Calculated properties

YAgTe<sub>2</sub> (space group #25) | GGA-PBEsol (remark: without LO-TO splitting) | highest zone-center phonon 186 cm-1
YCuSTe (space group #166) | BEEF-vdW (remark: without LO-TO splitting) | highest zone-center phonon 285 cm-1
CuYSn (space group #186) | HSE (remark: without LO-TO splitting) | highest zone-center phonon 198 cm-1
IrCuZn<sub>4</sub>Si<sub>2</sub> (space group #187) | GGA-PBEsol (remark: without LO-TO splitting) | highest zone-center phonon 392 cm-1
CsSrH<sub>2</sub>F (space group #123), at a pressure of 0.5 GPa | r2SCAN+D3(BJ)-ATM (remark: without LO-TO splitting) | highest zone-center phonon 1111 cm-1
TeSeO6 (space group R-3) | r2SCAN+D3(BJ)-ATM (remark: without LO-TO splitting) | highest zone-center phonon 800 cm-1
Ti<sub>2</sub>Mo<sub>2</sub>S<sub>5</sub>Te<sub>3</sub> (space group #156), +2.25% uniaxial strain parallel to [1-100] | r2SCAN+D3(BJ) (remark: without LO-TO splitting) | highest zone-center phonon 430 cm-1
SnGe<sub>7</sub> (space group #146) | GGA-PBEsol (remark: without LO-TO splitting) | highest zone-center phonon 255 cm-1 [observed: Ge0.875Sn0.125 (alloy, diamond cubic, biaxially strained, Fd-3m): highest zone-centre phonon = 291.1 cm⁻¹ (film, 300 K, Raman spectroscopy)]